DFT results

Cs₂O(001) surface [Pnnm] (thickness t = 6.3 Å) was studied in PBEsol+D3, where its theoretical band-gap energy equals 0.55 eV. When bulk Cs2O (R-3m) is measured, the optical gap is 1.65 eV (an indirect edge, at 4.2 K, by optical absorption).